crystal; symmetry; functional; remark; V/N [A^3/atom]; observed
OsFeP2; Pmc21, No. 26; MS-B86bl; -; 12.3; -
AsSb5; Cm, No. 8; rev-vdW-DF2; -; 30.9; -
Al3BN2P2; P3m1; GGA-PBEsol; -; 13.1; -
Ba2VSeS3; P21; GGA-PBEsol; -; 26.3; -
Co2Ni3Cu2; Cm, No. 8; r2SCAN meta-GGA; -; 10.8; -
Sr2Sn2SeS3; Cm, No. 8; GGA-PBEsol; -; 26.4; -
TaVCuPtPd12; Immm, No. 71; HSE06 hybrid DFT; -; 14.7; -
Bi2SeSCl2; Pmc21; vdW-DF-C09; doubtful: it relaxed to a cell whose proportions differ from the given one's by over 8%; 26.2; -
TaNbCo4; Cmc21, No. 36; MACE-MPA-0 (machine-learned potential); -; 12.8; -
zinc indium selenide (ZnIn2Se4); P3m1, No. 156; PET-OMat-S+D3(BJ) (machine-learned potential); -; 26.2; ZnIn2Se4 (I-4): volume 26.60 Å³/atom (diffraction)
Ta2Ru; Fmmm; GGA-PBEsol; -; 16.2; -
Rb4Al3In3; Imm2, No. 44; MACE-MPA-0 (machine-learned potential); -; 36.4; -
germanium selenide (GeSe); R-3m, No. 166; DFT-LDA; -; 22.2; GeSe (Pnma): volume 22.57 Å³/atom (diffraction)
LaPd5Al2; I4/mmm, No. 139; GGA-PBEsol; -; 16.1; -
MnCo; Pmma, No. 51; MACE-MPA-0 (machine-learned potential); -; 10.6; -
MnAlB; C2/m, No. 12; GGA-PBEsol; -; 10.2; -
La3PAs2; Immm, No. 71; BEEF-vdW; -; 29.3; -
Pd2B; Pnnm; MACE-MPA-0 (machine-learned potential); -; 13.1; volume 12.47 Å³/atom (diffraction)
Sr2CaAu; Pnma; GGA-PBEsol; -; 36.4; -
Mg4Pt5Al; P4/mmm, No. 123; r2SCAN meta-GGA; -; 15.3; -
ZrVNb6; Amm2, No. 38; MACE-MPA-0 (machine-learned potential); -; 18.3; -
TiTa2Si5Ge; C2, No. 5; GGA-PBEsol; -; 14.4; -
SnGe5Se3Te2S; Cm, No. 8; GGA-PBEsol; -; 23.6; -
Al2SSe2; Imm2, No. 44; MACE-MPA-0 (machine-learned potential); -; 24.7; -